Ir2NiCuAl4 (space group Cmmm); PET-OMat-S (machine-learned potential); V/N 13 Å3/atom
L12 TiPt3; r2SCAN; V/N 15 Å3/atom [experimental value: volume 14.80 Å³/atom (diffraction)]
Mg2PH (space group P-6m2), at 6 GPa; r2SCAN; V/N 17 Å3/atom
Hf3ZrN2 (space group Amm2); MACE-MPA-0 (machine-learned potential); V/N 16 Å3/atom
Ir1 Ni2 Pt1 Si4 (space group Pm, no. 6); PBEsol; V/N 13 Å3/atom
Ca2 O6 Sn1 Ti1 (space group P4/mmm, no. 123); CHGNet 0.3.0+D3(BJ) (machine-learned potential); V/N 12 Å3/atom
In2GaSb3 (space group P3m1); MACE-MPA-0 (machine-learned potential); V/N 34 Å3/atom
Lu1 O3 Y1 (space group P3m1, no. 156); revPBE; V/N 13 Å3/atom
F2 Na4 Se2 Sr1 (space group P4/mmm, no. 123); PET-MAD-S 1.6+D3(BJ) (machine-learned potential); V/N 26 Å3/atom
Ba4 O1 Rb1 Sb3 (space group I4/mcm, no. 140), (001)-plane biaxial strain: +1%; SevenNet-0 (machine-learned potential); V/N 39 Å3/atom
As1 Ga1 In1 Sb1 (space group Pmm2, no. 25); PBEsol; V/N 28 Å3/atom
niobium monoarsenide (space group I4_1md, no. 109); PBEsol; V/N 17 Å3/atom [experimental value: volume 17.39 Å³/atom (diffraction)]
As1 Rb1 S1 Zn2 (space group I-4m2, no. 119); PBE; V/N 28 Å3/atom
disodium telluride (space group Pnma, no. 62); SevenNet-l3i5 (machine-learned potential); V/N 30 Å3/atom [experimental value: Na2Te (Fm-3m): volume 32.42 Å³/atom (diffraction)]
I6 Li2 Pd1 (space group I4/mmm, no. 139), under an applied pressure of 1.5 GPa; PBE; V/N 34 Å3/atom
Ba1 O9 Sr2 Ti3 (space group P-3m1, no. 164), (11-20)-plane biaxial strain: -1%; PBEsol; V/N 12 Å3/atom